formula; symmetry; system; method; remark; result; experimental value
PbCd4SeTe4; R3m; -; rev-vdW-DF2; -; hole conductivity effective mass (directional harmonic mean) 0.260 m0; -
tetragonal Au2HgGeTe4; I-42m; -; r2SCAN; -; "a-axis lattice constant 6.395 angstrom; c lattice constant 12.40 angstrom; density ρ 7.715 g/cm³; mean NN distance 2.700 angstrom"; -
GaCoF6; R-3; -; PBEsol; without LO-TO splitting; highest optical phonon frequency at Γ 614 1/cm; -
paramontroseite VO2; Pnma; ε_biax = +1% in the (001) plane; r2SCAN; -; "a-axis lattice constant 9.374 angstrom; unit cell dimension b 2.863 angstrom; c lattice constant 4.768 angstrom; density ρ 4.305 g/cm³; mean NN distance 1.849 angstrom; shortest bond length from V to its first coordination sphere 1.840 angstrom"; "VO2 (Pnma): a = 9.39, b = 2.93, c = 4.89 Å (diffraction, on the paper's own axes); unstrained VO2 (paramontroseite, orthorhombic, Pnma): density 4 g/cm³"
trigonal GeSi10C; P3m1; ε_biax = -1% in the (0001) plane; SOGGA; -; volume per atom 18 Å³/atom; -
orthorhombic CdMnTe2; Pmm2; -; PBEsol+SOC; not the ground state; "maximum local spin moment 4.325 μ_B; largest absolute orbital contribution to an atom's magnetic moment 0.027 μ_B"; -
orthorhombic TiNbSiGe; Pmm2; -; PBEsol; -; formation energy from the elements -0.4 eV atom⁻¹; -
tetragonal Sc2TiInO; P4/mmm; -; HSE06; -; "C13 79.74 GPa; C33 193.3 GPa; C44 67.69 GPa; maximum local spin moment 0.863 μ_B; polycrystalline Poisson's ratio ν (Hill average) 0.253; speed of sound (longitudinal, polycrystalline) 5.954 km/s"; -
NbW2Mo; Fm-3m; -; PBEsol; -; volume per atom 16 Å³/atom; -
tetragonal Fr2WOCl5; I4mm; ε_biax = +1% in the (001) plane; r2SCAN; doubtful: two programs disagree under PBEsol; "c lattice constant 10.68 angstrom; shortest bond length from W to its first coordination sphere 1.703 angstrom; maximum distance from W to its first-shell neighbors 1.703 angstrom; out-of-plane strain normal to (001) -0.924 %"; -
tetragonal CaAu2P4; I4/mmm; -; vdW-DF3-opt1; -; volume per atom 21 Å³/atom; -
orthorhombic ordered Zn0.2Cd0.8Se0.2Te0.8; Imm2; -; AM05; without LO-TO splitting; highest optical phonon frequency at Γ 197 1/cm; -